Calculated properties

Cs4TeSe (P4/mmm) was studied in PBEsol+D3(BJ)-ATM, where its elastic stiffness coefficient c33 equals 23.01 GPa, its elastic stiffness coefficient c44 equals 3.92 GPa, its ν_VRH equals 0.356, its polycrystalline longitudinal elastic wave velocity v_l equals 2.211 km/s, its speed of sound (shear waves, polycrystal) equals 1.046 km/s and its Debye temperature from elastic constants equals 95.87 K.
Within r2SCAN, trigonal Si7Ge9 (#156) (+1.6% axial strain in the [0001] direction) is found to have a mean transverse normal strain of -0.177 %.
Within HSE06, monoclinic In2O3 (#12) (-1.5% axial strain in the [100] direction) is found to have an average volume per atom of 12.1 Å³ per atom. As measured, unstrained In2O3 (R-3c) has a volume of 12.61 Å³/atom (diffraction).
Within HSE06, monoclinic Mg3ZnO4 (#6) is found to have a ΔE_f of -2.46 eV/atom.
α-NaAlO2 (R-3m) was studied in evGW@r2SCAN, where its calculated bandgap energy equals 8.86 eV.
Within HSEsol, monoclinic Sr3N2 (#12) is found to have an average volume per atom of 20.5 Å³ per atom.
Within r2SCAN, wolframite-type ScNbO4 (P2/c) is found to have a static dielectric constant of 25.1.
trigonal Hf3Zr2S6Se4 (#156) was studied in HSE06+D3(BJ) (remark: without LO-TO splitting), where its top zone-centre optical mode equals 362 1/cm.
monoclinic BaSr2NiO4 (#15) (at p = 7.5 GPa) was studied in rigid-ion Morse (force field), where its lowest ω_opt(Γ) (< 0 if imaginary) equals -57.27 1/cm.
Within BEEF-vdW, monoclinic Ti3NbAl4 (#5) is found to have a ΔE_f of -0.32 eV/atom.
tetragonal RePt8 (#139) was studied in MACE-MPA-0 (machine-learned potential), where its average volume per atom equals 15.5 Å³ per atom.
Within HSE06, tetragonal AgCuIn2Te4 (#121) is found to have a CBM effective mass of 0.07 m_e.
orthorhombic Zn3Se2Te (#44) was studied in HSE06 (remark: without LO-TO splitting), where its top zone-centre optical mode equals 213 1/cm.
Zn4SeS2Te (Cm) (+2.4% uniaxial strain along [100]) was studied in PET-OMat-S (machine-learned potential), where its E_strained − E_unstrained equals 2.838 meV atom⁻¹ and its uniaxial tensile stress (negative in compression) equals 1.662 GPa.
Within r2SCAN, orthorhombic Ta3OsRu2Fe3Zn3 (#44) is found to have a density of states within about 0.4 eV of the Fermi energy of 0.728 states/eV per atom, a spin polarisation in the vicinity of the Fermi level of -67.80 % and a highest spin moment of any atom of 1.781 Bohr magnetons.
Within OFR2, tetragonal La2Pd2PBiO2 (#99) is found to have a density of states within about 0.2 eV of the Fermi energy of 0.504 states/eV per atom.
tetragonal BiSeO (#139) was studied in r2SCAN, where its ΔE_f equals -0.83 eV/atom.
PbAg2Se2 (I4/mmm) was studied in r2SCAN, where its median optical transition energy equals 2.714 eV.
hexagonal Ba3NAs (#194) was studied in HISS, where its calculated bandgap energy equals 1.79 eV.
orthorhombic InCuSb2 (#65) was studied in PET-OMAD-S (machine-learned potential) (remark: without LO-TO splitting), where its top zone-centre optical mode equals 213 1/cm.
Within SevenNet-l3i5 (machine-learned potential), anatase-type ZrO2 is found to have an average volume per atom of 14.9 Å³ per atom. Experimentally, ZrO2 (P21/c) has a volume of 11.70 Å³/atom (diffraction).
tetragonal HfSiO4 (#141) was studied in vdW-DF-cx, where its calculated minimum direct energy gap equals 5.655 eV.
Within PBEsol, tetragonal ScZrIn (#107) (remark: without LO-TO splitting) is found to have a top zone-centre optical mode of 230 1/cm.
NbMoRh2Pt2Zn2 (C222) was studied in SevenNet-l3i5 (machine-learned potential), where its bulk modulus B_0 equals 190 GPa.